Computed values

With PBE+D3(BJ), we obtain for a sheet of GeSSe (-1% biaxial strain in its plane) a frequency of the lowest Γ-point optical mode (negative values denote imaginary frequencies) of 99.67 cm-1.
Calculations on GaAl2As3 (space group Cc) with PET-OMAD-S (machine-learned potential) yield a frequency of the lowest Γ-point optical mode (negative values denote imaginary frequencies) of 59.89 cm-1.
With GGA-PBEsol, we obtain for Ta₂NbSbO₁₀ (space group Pmm2) a frequency of the lowest Γ-point optical mode (negative values denote imaginary frequencies) of 33.72 cm-1.
Calculations on ordered Sn₀.₂₅Si₀.₂₅Ge₀.₅ (space group Pmm2) (under an applied pressure of 2 GPa) with GGA-PBE yield a frequency of the lowest Γ-point optical mode (negative values denote imaginary frequencies) of 61.76 cm-1.
Calculations on HgPbSSe (space group P3m1) with GGA-PBE yield a frequency of the lowest Γ-point optical mode (negative values denote imaginary frequencies) of 15.70 cm-1.
With GGA-PBE, we obtain for ScYO₃ (space group R32) a frequency of the lowest Γ-point optical mode (negative values denote imaginary frequencies) of 156.4 cm-1.
With GFN1-xTB (tight binding), we obtain for ordered MoS₁.₅Se₀.₅ (space group P3m1) (uniaxially strained by -3% along [11̄00]) (remark: doubtful: it relaxed to a cell whose proportions differ from the given one's by over 8%) a frequency of the lowest Γ-point optical mode (negative values denote imaginary frequencies) of 20.27 cm-1.
With GGA-PBEsol, we obtain for Ga₂NP (space group P3m1) (uniaxially strained by +1.2% along [0001]) a frequency of the lowest Γ-point optical mode (negative values denote imaginary frequencies) of 91.38 cm-1.
With rigid-ion Morse (force field), we obtain for stannic oxide (space group P4₂/nmc) a frequency of the lowest Γ-point optical mode (negative values denote imaginary frequencies) of 76.74 cm-1.
Calculations on InAl5P6 (space group P3m1) (on the lattice of InAl5As6) with GGA-PBEsol yield a frequency of the lowest Γ-point optical mode (negative values denote imaginary frequencies) of 48.06 cm-1, a ⟨ε_∞⟩ of 9.179 and a static refractive index n(0) averaged over directions of 3.030.
With PBE+U+D3(BJ), we obtain for ordered CuIn₀.₅Al₀.₅O₂ (space group P3̄m1) a frequency of the lowest Γ-point optical mode (negative values denote imaginary frequencies) of 39.24 cm-1.
Calculations on nickel dichloride (space group P3̄m1) with rev-vdW-DF2 yield a frequency of the lowest Γ-point optical mode (negative values denote imaginary frequencies) of 170.4 cm-1.
Experimentally, unstrained SiC (4-layer polytype, P63mc) has an electronic permittivity of 6.78 (along c, fit to measured refractive indices). Experimentally, unstrained SiC (4H, P63mc) has a refractive index of 2.7 (298 K). Calculations on 4H-SiC (space group P63mc) (+2% biaxial strain in the (11-20) plane) with GGA-PBEsol yield a frequency of the lowest Γ-point optical mode (negative values denote imaginary frequencies) of 186.5 cm-1, a ⟨ε_∞⟩ of 7.319 and a static refractive index n(0) averaged over directions of 2.705.
With SevenNet-l3i5 (machine-learned potential), we obtain for K₂LiOs₂O₆ (space group R3̄) a frequency of the lowest Γ-point optical mode (negative values denote imaginary frequencies) of 76.41 cm-1.
With MACE-MPA-0 (machine-learned potential), we obtain for Co2FeZn (space group P4/mmm) a frequency of the lowest Γ-point optical mode (negative values denote imaginary frequencies) of 174.7 cm-1.
Calculations on Li₂MgC₂O₆ (space group R3̄) with MACE-MPA-0 (machine-learned potential) yield a frequency of the lowest Γ-point optical mode (negative values denote imaginary frequencies) of 113.0 cm-1.